formula & space group & system & experimental value & method & remark & result \\
\hline
ScGa$_2$AlN$_4$ & P$\bar{4}$2m, #111 & - & - & PET-OMat-S (machine-learned potential) & - & C$_{44}$ 100.2 GPa \\
YTi$_2$Si$_2$Sb & P4mm, #99 & 2 GPa & - & DFT-LDA & - & density of states N(E) averaged over approximately E$_F$ ± 0.2 eV 0.861 states/eV per atom \\
germanium & - & ultrathin sheet & - & DFT (PBEsol) & - & mean NN distance 2.335 Å; vertical distance between the top and bottom atoms 0.000 Å; unit-cell edge length a 4.045 Å; mean distance between the germanium site and the 3 closest atoms 2.335 Å \\
vanadia & Pmmn, #59 & +2% [100] uniaxial strain & unstrained V2O5 (orthorhombic layered (Pmmn)): optical gap = 2.24 eV (optical transmission) & hybrid DFT (HSE06) & - & calculated bandgap 2.75 eV \\
IrSn$_4$ & Ccce, #68 & - & - & DFT (PBE) & doubtful & density of states N(E) averaged over approximately E$_F$ ± 0.2 eV 0.442 states/eV per atom \\
ScGa$_2$AlO$_6$ & Cm, #8 & - & - & hybrid DFT (HSE06) & - & calculated bandgap 5.13 eV \\
Cs$_2$Pb$_2$BrCl$_5$ & I4/mmm, #139 & - & - & DFT (PBEsol) & - & volume 36.2 A^3/atom \\
Zr$_2$WMo$_3$N$_6$ & P3m1, #156 & (11$\bar{2}$0)-plane biaxial strain: -1% & - & DFT (r2SCAN) & - & unit-cell edge length a 2.903 Å; lattice parameter c 17.25 Å; density ρ 9.648 g cm⁻³; mean NN distance 2.185 Å; d$_{min}$(N–first shell) 2.157 Å; maximum first-shell bond length around nitrogen 2.312 Å \\
ordered Si$_{0.5}$Ge$_{0.5}$O$_2$ & F$\bar{4}$3m, #216 & - & - & DFT (PBE) & doubtful & hole effective mass m$_h$* harmonically averaged over directions 1.718 m0 \\
GeSi11 & Cm & - & - & PET-MAD-S 1.6 (machine-learned potential) & without LO-TO splitting & maximum zone-center phonon frequency (no LO-TO splitting) 506 cm-1 \\
rock-salt ScS & Fm-3m & +2% biaxial strain in the (001) plane, other dimensions held & - & DFT (PBEsol) & - & lowest zone-center optical phonon frequency (negative if imaginary) 285.7 cm-1 \\
In$_3$Al$_2$As$_2$Sb$_3$ & Imm2, #44 & -3% [001] uniaxial strain & - & DFT (PBE) & - & strain energy 3.817 meV atom⁻¹; uniaxial stress σ (positive in tension) -1.267 GPa \\
CuNiSn & I4/mmm, #139 & - & - & DFT (PBE) & - & density of states N(E) averaged over approximately E$_F$ ± 0.2 eV 0.437 states/eV per atom; G$_{VRH}$ 43.22 GPa; Young's modulus E in the Hill approximation 115.6 GPa; C$_{11}$ 147.5 GPa; C$_{12}$ 110.1 GPa; C$_{13}$ 94.26 GPa \\
IrNi$_2$AgAl$_4$ & P4/mmm, #123 & - & - & PET-OMat-S (machine-learned potential) & - & bulk modulus B 153 GPa \\
L12 Cu$_3$Ag & - & (001)-plane biaxial strain: -1% & - & DFT (PBEsol) & without LO-TO splitting & maximum zone-center phonon frequency (no LO-TO splitting) 238 cm-1 \\
ordered Sn$_{0.25}$Ge$_{0.125}$Si$_{0.625}$ & P$\bar{4}$2m, #111 & - & - & SevenNet-0 (machine-learned potential) & - & bulk modulus B 65 GPa \\
copper(II) metavanadate & P$\bar{1}$, #2 & (010)-plane biaxial strain: +1.5% & - & DFT (PBEsol) & doubtful & (010) out-of-plane strain 0.051 % \\
Ba2BiTaO6 & P4/mmm & on the lattice of Sr2BiTaO6 & - & DFT (PBE) & doubtful & density of states N(E) averaged over approximately E$_F$ ± 0.2 eV 0.103 states/eV per atom \\
boron antimonide & P6$_3$mc, #186 & - & - & DFT (PBE) & - & volume 18.5 A^3/atom \\
ThMoB$_4$ & Cmmm, #65 & - & - & BLYP & doubtful: it includes the strain energy of another functional's geometry & formation energy per atom -0.48 eV atom⁻¹ \\
In$_3$PAs$_2$ & P3m1, #156 & -1% [0001] uniaxial strain & - & DFT (PBE) & without LO-TO splitting & maximum zone-center phonon frequency (no LO-TO splitting) 295 cm-1 \\
Pb$_2$SnTiO$_6$ & Pmm2, #25 & shear strain of +4.5% between the [100] and [001] directions & - & DFT (PBE) & - & electron band mass 0.86 m0 \\
Bi2Sb2Se3Te3 & Cm & - & - & PBE+D3(BJ) & - & unit-cell edge length a 19.70 Å; b-axis length 4.198 Å; lattice parameter c 7.275 Å; density ρ 7.131 g cm⁻³; mean NN distance 2.916 Å; angle β between the conventional lattice vectors a and c 97.46 deg \\
ferrous selenide & P6$_3$/mmc, #194 & +1.5% [1$\bar{1}$00] uniaxial strain & - & DFT (PBEsol) & - & density of states N(E) averaged over approximately E$_F$ ± 0.2 eV 1.050 states/eV per atom; mean magnitude of the group velocity on the Fermi surface 2.714 10⁵ m/s; degree of spin polarisation around E$_F$ -36.76 %; highest spin moment of any atom 1.778 μ_B; strain energy 1.114 meV atom⁻¹; uniaxial stress σ (positive in tension) 1.575 GPa \\
ordered Mg$_{0.25}$Hg$_{0.75}$S & Pm, #6 & - & - & DFT (PBEsol) & - & calculated lowest direct band-gap energy E$_{dir}$ 0.224 eV \\
HgZnS2 & P3m1 & -1.2% biaxial strain in the (0001) plane & - & Stillinger-Weber (force field) & - & volume 22.0 A^3/atom \\
tetragonal InGaAl₂Sb₄ & P4̄2m, No. 111 & - & - & MACE-MPA-0+D3(BJ) (machine-learned potential) & - & formation energy per atom -0.08 eV atom⁻¹ \\
tetragonal zircon bismuth orthovanadate & I4$_1$/amd, #141 & 9 GPa & - & hybrid DFT (HSE06) & - & calculated lowest direct band-gap energy E$_{dir}$ 3.255 eV \\
BaSrTa$_2$O$_6$ & Amm2, #38 & +2.4% [100] uniaxial strain & - & DFT (PBE) & - & volume 13.8 A^3/atom \\
PbSrF$_4$ & R$\bar{3}$m, #166 & fixed BaSrF$_4$ cell & - & HSE06@PBE & - & calculated lowest direct band-gap energy E$_{dir}$ 6.340 eV \\
wurtzite zinc monoxide & - & -2% [1$\bar{1}$00] uniaxial strain & - & Tersoff (force field) & - & strain energy 1.274 meV atom⁻¹; uniaxial stress σ (positive in tension) -0.645 GPa \\
SiC$_7$ & P$\bar{4}$3m, #215 & (001)-plane biaxial strain: +2.4% & - & DFT (PBE) & - & strain energy 18.83 meV atom⁻¹; half-trace of the in-plane stress tensor (compression negative) 17.54 GPa \\